Formula & Symmetry & System & experiment & Theory & Remark & Average volume per atom [Å^3/atom] \\
\hline
rutile (O$_2$Ti) & - & - & volume 10.41 Å³/atom (diffraction) & rigid-ion Morse (force field) & - & 10.5 \\
Au2Bi5 & I4/mmm & at 8 GPa & - & TPSS & - & 24.4 \\
Al$_2$FeLaO$_6$ & I$\bar{4}$2m & - & - & r2SCAN meta-GGA & not the ground state & 10.1 \\
Hg2ZnSSe2 & Cm & - & - & DFT-LDA & - & 24.7 \\
Sc3AlN4 & P4/mmm & - & - & PET-MAD-S 1.6 (machine-learned potential) & - & 10.6 \\
Mo$_2$S$_3$Se & P3m1 & +1.2% uniaxial strain along [1-100] & - & PET-MAD-S 1.6+D3(BJ) (machine-learned potential) & - & 18.6 \\
HNaO$_5$Sn$_2$ & Cm & - & - & SevenNet-0 (machine-learned potential) & - & 13.7 \\
SnCdS2 & P4/mmm & - & - & DFT-LDA & - & 21.1 \\
GeHfN$_4$Si & Cm & - & - & PET-OMAD-S+D3(BJ) (machine-learned potential) & - & 10.4 \\
Si$_2$TiV & Cmmm & at 8 GPa & - & RPBE & - & 13.4 \\
Ru$_2$Si & P6$_3$/mmc & - & - & DFT (PBEsol) & - & 13.0 \\
Cd$_2$IP & R3m & -0.5% biaxial strain in the (0001) plane & - & DFT-LDA & - & 29.8 \\
MnPtSe2 & P-3m1 & - & - & SevenNet-l3i5 (machine-learned potential) & - & 19.8 \\
Cd$_5$S$_5$SeZn & P2 & - & - & Stillinger-Weber (force field) & - & 24.4 \\
Cu$_3$Ni$_2$ & C2/m & -0.75% biaxial strain in the (100) plane & - & DFT (PBEsol) & - & 10.8 \\
t-O$_2$Zr & - & -2.4% biaxial strain in the (001) plane & unstrained O2Zr (P42/nmc): volume 11.16 Å³/atom (diffraction) & rigid-ion Morse (force field) & doubtful & 10.6 \\
Al$_2$GaN$_3$ & Cm & - & - & PET-OMat-S (machine-learned potential) & - & 11.0 \\
InAl2 & I4/mmm & at 12 GPa & - & DFT (PBEsol) & - & 16.9 \\
GaIn$_3$Te$_4$ & I422 & +3% biaxial strain in the (001) plane & - & r2SCAN meta-GGA & - & 33.7 \\
Pd2As & Cmc21 & -1.5% biaxial strain in the (001) plane & unstrained Pd2As (Cmc21): volume 14.98 Å³/atom (diffraction) & r2SCAN meta-GGA & - & 15.5 \\
AlBa$_2$O$_6$Ta & P4/mmm & - & - & SevenNet-0+D3(BJ) (machine-learned potential) & - & 13.0 \\
AgAl$_5$S$_8$ & F$\bar{4}$3m & - & - & PBE+D3(BJ) & - & 18.2 \\
MoN$_2$W & Pmma & +1.2% biaxial strain in the (010) plane & - & PET-OMat-S (machine-learned potential) & - & 10.3 \\
In3AuSn & Cm & -1% uniaxial strain along [010] & - & MACE-MPA-0 (machine-learned potential) & doubtful: it relaxed to a cell whose proportions differ from the given one's by over 8% & 25.7 \\
Bi$_2$CoO$_6$Ru & C2/m & at 3 GPa & - & DFT (PBEsol) & doubtful & 11.5 \\
AgLiO & P6$_3$/mmc & - & - & optB88-vdW & - & 11.7 \\
Al$_7$In$_2$Ni$_6$ & R3 & +2.4% uniaxial strain along [1-100] & - & PET-OMAD-S (machine-learned potential) & - & 14.5 \\
Pt5Se4 & P21/c & -4.5% biaxial strain in the (001) plane & unstrained Pt5Se4 (P21/c): volume 18.35 Å³/atom (diffraction) & GFN1-xTB (tight binding) & - & 18.8 \\
TiW2NbO8 & Pmmm & +1% uniaxial strain along [010] & - & DFT (PBEsol) & - & 11.1 \\
GaN$_4$Y$_3$ & P3m1 & - & - & DFT (PBEsol) & - & 16.0 \\
W5Mo3 & P2 & - & - & SevenNet-0 (machine-learned potential) & - & 16.2 \\
pyrochlore Hg$_2$Nb$_2$O$_7$ & - & +1% biaxial strain in the (001) plane & - & DFT (PBEsol) & - & 13.1 \\